DFT results

With GW (G0W0@PBE), we obtain for LiLaV2O7 (I-4m2) (+3% uniaxial strain along [110]) a calculated smallest direct gap of 1.772 eV.

Calculations on Ta2AlLaS8 (C2, #5) with r²SCAN yield a calculated smallest direct gap of 1.241 eV.

With HSEsol, we obtain for YGa2N3 (C2/c) a calculated smallest direct gap of 2.748 eV.

Calculations on SnGeO4 (P21/c) (+1% biaxial strain in the (001) plane, other dimensions held) with revPBE+D3 yield a calculated smallest direct gap of 0.408 eV.

Calculations on Zn2CdO3 (C2, #5) with GGA-PBE yield a calculated smallest direct gap of 0.166 eV.

With SCAN, we obtain for GeSiO4 (P2_1, #4) a calculated smallest direct gap of 4.503 eV.

With HSE06, we obtain for Sr3AsBi (Pm-3m, #221) a calculated smallest direct gap of 0.207 eV.

Calculations on SiZrO4 (R-3m, #166) with PBE0@PBE yield a calculated smallest direct gap of 4.030 eV.

Calculations on Cs2ClBr (P4/mmm, #123) with WC yield a calculated smallest direct gap of 4.314 eV.

With HSE06@PBE, we obtain for Ge3Si3N8 (C2, #5) (+3.6% uniaxial strain along [100], other dimensions held) a calculated smallest direct gap of 3.865 eV.

Calculations on TlSr2AsI2 (P-6m2, #187) with HSE06 yield a calculated smallest direct gap of 1.091 eV.

Calculations on Mg2HgSeTe2 (P3m1, #156) (-1.2% biaxial strain in the (0001) plane) with GW (G0W0@PBE) yield a calculated smallest direct gap of 0.886 eV.

Experimentally, CdIn2S4 (Fd-3m) has a smallest direct gap of 2.62 eV (300 K, absorption). With HSE06, we obtain for cadmium indium sulfide (Fd-3m, #227) a calculated smallest direct gap of 2.494 eV.

With GGA-PBEsol, we obtain for Sn2SiGeO8 (Pmmm, #47) (-1% biaxial strain in the (001) plane) a calculated smallest direct gap of 1.235 eV.

When AlGa2N3 (alloy, P63mc) is measured, the band gap is 4.09 eV (film, photoluminescence peak). Calculations on AlGa2N3 (I-4m2, #119) with vdW-DF-cx yield a calculated smallest direct gap of 2.404 eV.

Calculations on GeSi3O8 (Cmmm) (+2.4% biaxial strain in the (001) plane) with GGA-PBE yield a calculated smallest direct gap of 3.641 eV.